Simulation summary

DFT (PBEsol) gives La3ScO6 (space group R3) a mean electronic relative permittivity of 4.773, a long-wavelength refractive index (mean over directions) of 2.185 and a birefringence (extraordinary less ordinary index) of -0.058. DFT (PBEsol) predicts that Hg4Sr3ZnO8 (space group R-3m) has a mean electronic relative permittivity of 4.450 and a long-wavelength refractive index (mean over directions) of 2.109. DFT (PBEsol) predicts that wolframite InTaO4 has a mean electronic relative permittivity of 4.936 and a long-wavelength refractive index (mean over directions) of 2.222. DFT (PBEsol) predicts that BeZnTe2 (space group Cm) has a mean electronic relative permittivity of 8.221 and a long-wavelength refractive index (mean over directions) of 2.867. DFT (PBEsol) gives Li8Te3SeO16 (space group P2) a mean electronic relative permittivity of 3.484 and a long-wavelength refractive index (mean over directions) of 1.867. DFT (PBEsol) gives ordered ZnTe0.75S0.25 (space group P-43m) (remark: doubtful) a mean electronic relative permittivity of 8.542 and a long-wavelength refractive index (mean over directions) of 2.923. r2SCAN meta-GGA predicts that Na2TaNbO6 (space group R3) has a mean electronic relative permittivity of 4.735, a long-wavelength refractive index (mean over directions) of 2.176 and a birefringence (extraordinary less ordinary index) of -0.039. DFT (PBEsol) gives LiGaO2 (space group R3m) (remark: doubtful) a mean electronic relative permittivity of 3.795 and a long-wavelength refractive index (mean over directions) of 1.948. In the lab, LiGaO2 (Pna21) shows an electronic permittivity of 3.02 (along c, by spectroscopic ellipsometry) and a refractive index of 1.7768 (single crystal, at 500 nm, middle principal value).